compound & space group & system & method & computed band gap [eV] & measured \\
\hline
SrMgAgSn$_2$ & I-4m2 & - & HSE03 & 0.00 & - \\
Mg$_3$RhCu$_2$ & P-3m1 & - & DFT (LDA) & 0.00 & - \\
Cd$_2$STe & Pmn2$_1$ & - & DD-PBE0 & 1.25 & - \\
GeSiO4 & I41md & +2% uniaxial strain along [110] & evGW@r2SCAN & 6.66 & - \\
PtNiSi & P4/nmm & - & vdW-DF-cx & 0.00 & PtNiSi (P-62m): band gap = 0 eV (metallic, no gap) \\
NbNiCo$_4$ & F-43m & lattice parameters set to NbIrCo$_4$ values & DFT-HSE06 & 0.00 & - \\
Zn$_2$HgPI$_3$ & Pm & lattice parameters set to Zn$_2$HgAsI$_3$ values & DFT-HSE06 & 2.35 & - \\
PdF4 & Fdd2 & +2.4% biaxial strain in the (001) plane & DFT-HSE06 & 2.93 & - \\